First-principles data

We ran GGA-PBEsol on a neutral Sn-on-Ge antisite in Sn2GeSiO8 (Pm) (48-atom cell) and found that its computed largest spacing between adjacent energy levels near the Fermi level is 1.644 eV and its computed E_gap (HOMO-LUMO) is 1.644 eV.

When a neutral Si vacancy (site 1 of 2) in Ge3Si3N8 (C2) (28-atom cell) is calculated with GGA-PBE, the computed largest spacing between adjacent energy levels near the Fermi level is 1.864 eV and the computed E_gap (HOMO-LUMO) is 0.000 eV.

Experiment gives Al2O3 (hR10, R-3c) a band gap of 8.7 eV (ceramic, >99% purity). When rhombohedral alumina (R-3, no. 148) is calculated with HSE06@PBE, the computed largest spacing between adjacent energy levels near the Fermi level is 7.888 eV and the computed E_gap (HOMO-LUMO) is 7.888 eV.

We ran GGA-PBE on orthorhombic SnPtSe4 (Imma, no. 74) and found that its computed largest spacing between adjacent energy levels near the Fermi level is 0.352 eV and its computed E_gap (HOMO-LUMO) is 0.352 eV.

We ran r²SCAN on 4H-germanium and found that its computed largest spacing between adjacent energy levels near the Fermi level is 0.233 eV and its computed E_gap (HOMO-LUMO) is 0.233 eV.

We ran PBE0@PBE on a neutral In antisite on the Al site (In(Al)) in monoclinic In3AlN4 (Pm, no. 6) (supercell size: 32 atoms) and found that its computed largest spacing between adjacent energy levels near the Fermi level is 1.891 eV and its computed E_gap (HOMO-LUMO) is 1.891 eV.

When Br substituting for Se in Al2SeS (P-6m2) (1 in 8) is calculated with HSE, the computed largest spacing between adjacent energy levels near the Fermi level is 1.168 eV and the computed E_gap (HOMO-LUMO) is 0.000 eV.

When undoped Al4SiO8 (mullite, Pbam) is measured, the band gap is 7.7 eV (single crystal, 2:1-mullite). When a neutral Al interstitial (Al(i)) in monoclinic Al4SiO8 (C2/m, no. 12) (supercell size: 26 atoms) is calculated with GGA-PBE, the computed largest spacing between adjacent energy levels near the Fermi level is 1.660 eV and the computed E_gap (HOMO-LUMO) is 0.000 eV.

We ran HSE06@PBE on Se incorporated on the Cl sublattice (Se(Cl)) in a sheet of aluminum chloride (with 16.7% selenium and +1% equibiaxial strain in the sheet plane) and found that its computed largest spacing between adjacent energy levels near the Fermi level is 3.526 eV, its computed E_gap (HOMO-LUMO) is 1.802 eV, its net spin magnetization integrated over the cell is 1 Bohr magnetons and its maximum local spin moment is 0.379 Bohr magnetons.

In experiments on LiTaO3 (R3c), the band gap is 4.7 eV. We ran PBE0@PBE on ferroelectric lithium tantalate and found that its computed largest spacing between adjacent energy levels near the Fermi level is 6.348 eV and its computed E_gap (HOMO-LUMO) is 6.348 eV.

We ran HSE06@PBE on Al incorporated on the Ga sublattice (Al(Ga)) in trigonal In3GaSe2S2 (P3m1, no. 156) (doped at 1 in 4, biaxially strained by -3% in the (0001) plane) (remark: doubtful) and found that its computed largest spacing between adjacent energy levels near the Fermi level is 1.971 eV.

When Ga incorporated on the Al sublattice (Ga(Al)) (site 2 of 3) in rhombohedral InAl3O6 (R3, no. 146) (1/12 substitution) is calculated with r²SCAN, the computed largest spacing between adjacent energy levels near the Fermi level is 4.343 eV and the computed E_gap (HOMO-LUMO) is 4.343 eV.

Measurements on MgZnO2 (alloy, P63mc) find a band gap of 4.5 eV (film). We ran GGA-PBE on In incorporated on the Zn sublattice (In(Zn)) in orthorhombic MgZnO2 (Pmn21, no. 31) (1/8 substitution) and found that its computed largest spacing between adjacent energy levels near the Fermi level is 1.595 eV and its computed E_gap (HOMO-LUMO) is 0.000 eV.

In experiments on Si0.4Ge0.6 (alloy, amorphous), the optical gap is 1.41 eV (film, hydrogenated alloy). When Sb incorporated on the Ge sublattice (Sb(Ge)) (site 2 of 6) in triclinic Ge3Si2 (P1, no. 1) (1/18 substitution) is calculated with r²SCAN (remark: doubtful: the k-points may have missed a band edge, or a crossing of bands), the computed largest spacing between adjacent energy levels near the Fermi level is 0.813 eV.

We ran r²SCAN+rVV10 on a neutral Ga-site vacancy (V(Ga)) (site 1 of 2) in monoclinic Sc3Ga2AlN6 (Cm, no. 8) (supercell size: 36 atoms) and found that its computed largest spacing between adjacent energy levels near the Fermi level is 1.427 eV and its computed E_gap (HOMO-LUMO) is 0.425 eV.

We ran GGA-PBEsol on a neutral S-site vacancy (V(S)) (site 1 of 2) in monoclinic Ge5S2Te3 (Cm, no. 8) (supercell size: 30 atoms) (remark: doubtful: the k-points may have missed a band edge, or a crossing of bands) and found that its computed largest spacing between adjacent energy levels near the Fermi level is 0.361 eV.

When a neutral O vacancy in Si2COS (Cc) (30-atom cell) is calculated with GGA-PBE, the computed largest spacing between adjacent energy levels near the Fermi level is 1.939 eV and the computed E_gap (HOMO-LUMO) is 1.939 eV.

As measured, undoped ZnS (β, zincblende, F-43m) has a band gap of 3.84 eV. When As incorporated on the S sublattice (As(S)) (site 1 of 3) in rhombohedral zinc sulfide (R3m, no. 160) (1/12 substitution) is calculated with HSE, the computed largest spacing between adjacent energy levels near the Fermi level is 2.744 eV and the computed E_gap (HOMO-LUMO) is 0.000 eV.

When Cl substituting for S (site 1 of 3) in Cd4ZnS3Se2 (Cm) (1 in 9) is calculated with GGA-PBEsol, the computed largest spacing between adjacent energy levels near the Fermi level is 0.283 eV and the computed E_gap (HOMO-LUMO) is 0.000 eV.

When O incorporated on the N sublattice (O(N)) in rhombohedral BaSrNBr (R3m, no. 160) (1/7 substitution) is calculated with GGA-PBEsol, the computed largest spacing between adjacent energy levels near the Fermi level is 1.396 eV and the computed E_gap (HOMO-LUMO) is 0.000 eV.

When a neutral O interstitial (O(i)) in lithium niobite (LiNbO2) (supercell size: 32 atoms) is calculated with HSE03, the computed largest spacing between adjacent energy levels near the Fermi level is 1.806 eV and the computed E_gap (HOMO-LUMO) is 1.806 eV.

When a neutral Bi-site vacancy (V(Bi)) in tetragonal bismuth oxyselenide (I4/mmm, no. 139) (supercell size: 25 atoms) is calculated with HSE03 (remark: doubtful: the moment doesn't fit the electron count, so bands are partly filled on this k-mesh), the computed largest spacing between adjacent energy levels near the Fermi level is 1.478 eV, the computed E_gap (HOMO-LUMO) is 0.000 eV, the net spin magnetization integrated over the cell is 1.498 Bohr magnetons and the maximum local spin moment is 0.212 Bohr magnetons.

When monoclinic HfSSe (P21/m, no. 11) is calculated with rev-vdW-DF2, the computed largest spacing between adjacent energy levels near the Fermi level is 0.674 eV and the computed E_gap (HOMO-LUMO) is 0.674 eV.

We ran GGA-PBEsol on neutral H in an interstitial position (H(i)) in sinoite (disilicon dinitride oxide) (supercell size: 40 atoms) and found that its computed largest spacing between adjacent energy levels near the Fermi level is 2.843 eV and its computed E_gap (HOMO-LUMO) is 2.843 eV.